Simulation summary

crystal  symmetry  system  measured  method  remark  result
Cs4Cu2SbBi  Amm2, #38  -  -  DFT (PBEsol)  -  bulk modulus K 13 GPa
InGa4AsSb4  Imm2, #44  (100) slab, 8.7 Å thick layer  -  hybrid DFT (HSE06)  -  computed minimum direct energy gap 1.282 eV
Sc2Mn3Zn4  Fmmm, #69  -  -  SevenNet-0 (machine-learned potential)  -  formation energy from the elements -0.21 eV per atom
InAgCu6Ni4Sn4  C2/m, #12  -  -  DFT (r2SCAN)  -  DOS within ~0.4 eV of EF 0.335 states/eV per atom
In2Al3BAs6  Cm, #8  V_Al⁰ defect (site 1 of 3), simulation box of 36 atoms  -  hybrid DFT (HSE06)  -  computed widest band gap in the vicinity of the Fermi level 0.785 eV; computed occupied-unoccupied gap 0.000 eV
Hf2TaNbC4  R-3m, #166  Ta_Nb⁰ defect, 32-atom cell, chemical potentials of the pure elements  -  DFT (r2SCAN)  -  defect formation energy -0.19 eV
PdSeO3  C2/m, #12  nanosheet, 1 monolayer  PdSeO3 (P21/m): optical gap = 2.71 eV (nanostructure, 2 layers, UV-vis absorption)  hybrid DFT (HSE06)  -  computed energy gap 1.89 eV
NiFe2Se4  -  (001) film, about 10 Å thick, with S for the outermost Se  -  DFT (r2SCAN)  doubtful  DOS within ~0.2 eV of EF 0.633 states/eV per atom; spin polarization around the Fermi energy -13.34 %; highest spin magnetic moment among all atomic sites 2.761 μ_B
orthorhombic perovskite LaGaO3  -  C_O defect (site 1 of 2), sublattice concentration 1/24  undoped LaGaO3 (orthorhombic perovskite, Pnma): band gap = 4.4 eV  hybrid DFT (HSE06)  -  computed widest band gap in the vicinity of the Fermi level 2.426 eV; computed occupied-unoccupied gap 2.426 eV; total spin moment ms of the cell 2 μ_B
TaRhZn2  P4mm, #99  -  -  DFT (r2SCAN)  -  DOS within ~0.4 eV of EF 0.412 states/eV per atom
Ag6Mo2O7F3Cl  P3m1, #156  -  a = 7.449, c = 5.919 Å (diffraction)  DFT (r2SCAN)  -  cell length a 7.443 Å; c-axis lattice parameter 5.909 Å
Zr6B2CS3  C2/m, #12  (100) slab, 15.0 Å thick layer  -  DFT (r2SCAN)  -  average nearest-neighbor distance 2.406 Å; slab thickness between the outermost nuclei 13.10 Å; closest atom–atom distance 2.255 Å
RuZn6  Fm-3m  -  -  DFT (r2SCAN)  -  average volume per atom 14.9 Å3/atom
TaMoN2  P-3m1  (11-20) surface, 7.2 Å film  -  DFT (PBEsol)  -  surface formation energy 2.83 J m-2
In2GaAlSb4  P-4m2, #115  Cd_In defect (site 2 of 3), sublattice concentration 1/8  -  DFT (PBEsol)  -  computed occupied-unoccupied gap 0.000 eV
TiCrIrZn  F-43m, #216  -  -  vdW-DF-cx+SOC  -  net magnetic moment μ 0.73 Bohr magnetons per atom
InGa6As3Sb4  Imm2, #44  V_Ga⁰ defect (site 4 of 6), simulation box of 28 atoms  -  hybrid DFT (HSE06)  -  computed widest band gap in the vicinity of the Fermi level 0.372 eV; computed occupied-unoccupied gap 0.000 eV
HfPtSi2  Pmn21  (010) surface, 17.1 Å film  -  DFT (r2SCAN)  doubtful  DOS within ~0.2 eV of EF 0.325 states/eV per atom
zircon-type LaVO4  -  Pt_V defect, 25% Pt doping  -  TPSS  -  total spin moment ms of the cell 1 μ_B; highest spin magnetic moment among all atomic sites 0.418 μ_B
InAlBP3  Imm2, #44  -  -  DFT (PBEsol)  -  me* 0.34 m_e
double perovskite In2MnNiO6  -  (010) slab, 8.0 Å thick layer  -  PBEsol+U  doubtful: it includes the strain energy of another functional's geometry  surface formation energy 1.63 J m-2
V6CuAg3  Amm2, #38  -  -  DFT (r2SCAN)  -  average volume per atom 14.3 Å3/atom
tetragonal MoO2  -  (101) slab, 10.4 Å thick layer  -  hybrid DFT (HSE06)  doubtful: differences from other cells or methods may come from unequal k-meshes, smearings or other settings  highest spin magnetic moment among all atomic sites 1.378 μ_B
HfPtNiIn  F-43m  (110) surface, 11.3 Å film  -  DFT (LDA)  -  work function Φ 4.52 eV
Pt2Ni2GeSi  P4mm, #99  Pd_Ni defect, sublattice concentration 1/8  -  DFT (PBEsol)  -  DOS within ~0.4 eV of EF 0.215 states/eV per atom
CuTa2O6  Imm2, #44  Ag_Cu defect, sublattice concentration 1/4  -  DFT (r2SCAN)  -  total spin moment ms of the cell 2 μ_B; highest spin magnetic moment among all atomic sites 0.642 μ_B
WRu2Ni  P4/mmm, #123  V_Ni⁰ defect, simulation box of 32 atoms  -  EV93  -  DOS within ~0.4 eV of EF 0.784 states/eV per atom
TiPtNiZn  I-4m2  Ta substituting for Ti, 1 in 8  -  optB88-vdW  doubtful: it includes the strain energy of another functional's geometry  energy of substitution 1.02 eV
Hf2Zr2S3Se5  P1, #1  P_Se defect (site 4 of 5), sublattice concentration 1/10  -  rVV10  -  computed occupied-unoccupied gap 0.000 eV
Ti3In  Fm-3m, #225  -  -  v2-sregTM  -  net magnetic moment μ 0.51 Bohr magnetons per atom
Zr4N3  R3m  neutral N vacancy (site 1 of 3), 28-atom cell, Zr-rich  -  DFT (PBEsol)  -  defect formation energy 0.14 eV
PbGeSi2C2Sn2  C2, #5  -  -  DFT (PBEsol)  doubtful: it relaxed to a cell whose proportions differ from the given one's by over 8%  average volume per atom 19.2 Å3/atom